Calculated properties

Formula & Symmetry & Case & Theory & Remark & Result & experiment \\
\hline
cassiterite (tin dioxide) & - & +1.2% shear, axes [001] and [100] & HSE06@PBE & - & computed direct band gap 2.724 eV & unstrained SnO2 (rutile, P42/mnm): band gap 3.8 eV (powder, UV-vis-NIR diffuse reflectance) \\
hexagonal molybdenum mononitride (MoN) & P6_3/mmc & +1.5% biaxial strain parallel to (0001) & AM05 & - & computed energy gap 0.00 eV & unstrained MoN (hexagonal, ordered, P63mc): band gap 0 eV (a metal, no gap) \\
orthorhombic FeMnNi5Pt & Imma & - & PW91 & - & density of states within about 0.4 eV of the Fermi energy 0.805 states/eV per atom; spin polarization near EF -20.28 %; largest atomic spin magnetic moment 3.283 μB & - \\
rhombohedral Ga4In3P7 & R3m & -1.5% biaxial strain parallel to (0001) & GFN1-xTB (tight binding) & - & volume per atom 23.3 Å³ per atom & - \\
CeMo2CSi2 & P4/mmm & +1.5% biaxial strain in the (110) plane & DFT-r2SCAN & doubtful & density of states within about 0.2 eV of the Fermi energy 0.740 states/eV per atom & - \\
CuGaSeTe & - & 2D sheet & DFT-PBE & - & density of states within about 0.2 eV of the Fermi energy 0.582 states/eV per atom & - \\
Pt2GeSi & Pmc21 & - & DFT-PBE & - & E_f -0.55 eV/atom & - \\
hexagonal Cr2SbTe & P-6m2 & +2.4% biaxial strain parallel to (0001) & r2SCAN+rVV10 & - & volume per atom 22.7 Å³ per atom & - \\
monoclinic Se5TaTe3W3 & Pm & - & PBE+D3(BJ) & - & mean distance d_avg of the 6 nearest atoms from the Ta site 2.585 Å & - \\
monoclinic Mo2SeTe3 & P2_1/m & +2.25% shear, axes [001] and [010] & r2SCAN+D3(BJ) & - & density of states within about 0.4 eV of the Fermi energy 0.290 states/eV per atom; strain energy 0.717 meV/atom; shearing stress 0.416 GPa & - \\
tetragonal AlLa2O6Sc & P4/mmm & - & DFT-PBEsol & doubtful & mh* (harmonic average over directions) 0.915 m_e & - \\
orthorhombic AsBiGaIn & Pmm2 & - & DFT-PBEsol & doubtful & density of states within about 0.2 eV of the Fermi energy 0.083 states/eV per atom & - \\
cubic Cl6CuInRb2 & Fm-3m & - & DFT-PBEsol & - & mass per unit volume 3.728 g cm⁻³; average nearest-neighbor distance ⟨dNN⟩ 2.681 Å; lattice parameter a 10.00 Å; mean distance d_avg of the 6 nearest atoms from the In site 2.547 Å & - \\
rhombohedral GeSn3Te4 & R3m & - & PET-MAD-S 1.6 (machine-learned potential) & - & volume per atom 32.1 Å³ per atom & - \\
lead selenide (PbSe) & - & 2D sheet, with the lattice vectors of SnSe & WC & - & ionization potential 4.30 eV & - \\
GaTaS2Se2 & Pm & - & PBE+D3(BJ) & - & mean distance d_avg of the 6 nearest atoms from the Ta site 2.529 Å & - \\
Ga4Te2SeS & Pm & - & PBE+D3(BJ) & - & bulk modulus K 29 GPa & - \\
monoclinic In6Se7 & P2_1/m & - & DFT-PBEsol & - & minimum first-shell distance around Se 2.655 Å; longest Se–X distance (X = first-shell neighbor) 3.103 Å & - \\
Tb2Fe11Ni6 & R-3m & - & DFT-PBE & - & E_f -0.08 eV/atom & - \\
cubic InNi2Sn & Fm-3m & - & DFT-PBE & - & volume per atom 15.9 Å³ per atom & - \\
matlockite (PbFCl) & P4/nmm & at 6 GPa & AM05 & - & mh* (harmonic average over directions) 0.830 m_e & - \\
Si3Ge2Sn & P3m1 & +0.75% uniaxial strain along [1-100] & GFN1-xTB (tight binding) & - & volume per atom 24.4 Å³ per atom & - \\
monoclinic Al2B3N4P & Cm & - & DFT-PBEsol & - & computed direct band gap 1.707 eV & - \\
tetragonal MoO6Re & P4mm & - & PET-OMAD-S (machine-learned potential) & - & min. optical phonon freq. at Γ (imag. as negative) 49.37 1/cm & - \\
orthorhombic AgAl2Cu & Pmm2 & uniaxial strain ∥ [001]: +4.5% & MACE-MPA-0 (machine-learned potential) & - & strain energy 6.362 meV/atom; longitudinal stress in uniaxial tension (+) or compression (−) 2.575 GPa & - \\
orthorhombic AsNbPTa & Imm2 & -1.5% biaxial strain parallel to (001) & DFT-r2SCAN & doubtful: the average over energy may be far from the value at the Fermi level itself, and can even change the other way & density of states within about 0.2 eV of the Fermi energy 0.143 states/eV per atom & - \\
Al6P5As & P3m1 & at 2 GPa & DFT-PBE & - & computed direct band gap 2.218 eV & - \\
rhombohedral Mn3O8V & R-3m & uniaxial strain ∥ [11-20]: +0.75% & PBE+D3(BJ) & - & computed energy gap 0.00 eV & - \\
WC-type molybdenum monocarbide & - & under 9 GPa & DFT-PBE & - & volume per atom 10.2 Å³ per atom & - \\
trigonal Al2GaP3 & P3m1 & - & PET-OMat-S (machine-learned potential) & - & volume per atom 20.9 Å³ per atom & - \\
defect chalcopyrite HgGa2S4 & I-4 & - & HSE06@PBE & - & computed energy gap 2.43 eV & band gap 2.84 eV \\
trigonal C5Ge3Si4Sn4 & P3m1 & under 1.5 GPa & rev-vdW-DF2 & - & computed energy gap 0.00 eV & - \\